Computed values

HfPt (P4/nmm) / GGA-PBEsol / volume: 18 Å³ per atom [lab value: HfPt (Pm-3m): volume = 16.85 Å³/atom (diffraction)]
Ag2ZnTiTe4 (I-4) / SevenNet-l3i5 (machine-learned potential) / energy of formation: -0.4 eV per atom
GeSb2Se2Te2 (R-3m) / r2SCAN meta-GGA (remark: without LO-TO splitting) / top optical phonon: 176 cm⁻¹
Ni2B (I4/mcm), uniaxial strain ∥ [001]: -2.4% / r2SCAN meta-GGA / lowest optical phonon at the zone centre (negative if imaginary): 162.5 cm⁻¹
YRh3Al2 (P6/mmm) / PBEsol+DMFT / largest lasting moment of a d shell in the paramagnet: 0.037 μB / largest instantaneous moment of a d shell: 1.138 μB / mass enhancement of the quasiparticles: 1.063
LiLa2TaO6 (P21/c) / DD-r2SCANH / calculated smallest direct gap: 6.532 eV
CuAgGaBO4 (I-4) / HSE06 hybrid DFT / energy of formation: -1.4 eV per atom
Ge2Sn4SiC (Amm2), uniaxial strain ∥ [100]: +0.8% / HSE06 hybrid DFT / volume: 25 Å³ per atom
RbCdClBr2 (P21/m) / r2SCAN meta-GGA / volume: 33 Å³ per atom
La6Ge2SeS3 (C2) / DFT-LDA / calculated band gap: 0.0 eV
In2SnTe3S2 (P1) / PET-OMAD-S (machine-learned potential) / shear modulus (Hill average): 7.38 GPa / Young's modulus (Hill average): 19.41 GPa / highest zone-centre vibration of the computed cell: 312.5 cm⁻¹ / Poisson's ratio (Hill average): 0.315 / longitudinal speed of sound in a polycrystal: 2.433 km/s / transverse speed of sound in a polycrystal: 1.264 km/s
YZrF6 (Fm-3m) / SCAN (remark: doubtful: it includes the strain energy of another functional's geometry) / energy of formation: -4.0 eV per atom